Calculated properties

crystal, space group, system, method, remark, volume [Å³/atom], experiment
Ru2 Y3 Zn4, C2/m, +2% biaxial strain in the (001) plane, hybrid DFT (HSE06), -, 20, -
CoPtAl6, P-6m2, -, DFT (r2SCAN), -, 15, -
layered perovskite Sr2RuO4, I4/mmm, -, AM05, -, 13, volume = 13.64 Å³/atom (diffraction)
B1 In1 P1 Sb1, P3m1, -, DFT (r2SCAN), -, 22, -
ZnNi5, R32, -, PET-OMat-S (machine-learned potential), -, 11, -
Mo1 V9 W1, Cm, at 1.5 GPa, SG4, -, 13, -
Ti2MnPt2CuAl2, P-4m2, -, MACE-MPA-0 (machine-learned potential), -, 14, -
Co2 Ga3 Mn1, P4/mmm, -, hybrid DFT (HSE06), doubtful, 13, -
Ni1 Pd4 Ru4, I4/mmm, +3% uniaxial strain along [001], DFT (r2SCAN), -, 14, -
ordered Hf0.25Ti0.75Se2, C2/m, at 1.5 GPa, PET-MAD-S 1.6 (machine-learned potential), -, 22, -
Co3 Rh5, P4/mmm, -, DFT (PBEsol), -, 12, -
ordered Ba0.5Sr0.5TiO3, Pmm2, -, hybrid DFT (HSE06), -, 12, -
ordered Ta1.5Nb0.5O5, Cm, at 4 GPa, TM, -, 14, -
C18H12AuS12, P-1, -, HSE06+D3(BJ), -, 13, "volume = 13.08 Å³/atom (300 K, diffraction)"
Nb2Fe3Sn2, R3m, -, BEEF-vdW, -, 16, -
Ga1 Mg4 Pt2 Sn1, P-6m2, -, SevenNet-0 (machine-learned potential), -, 19, -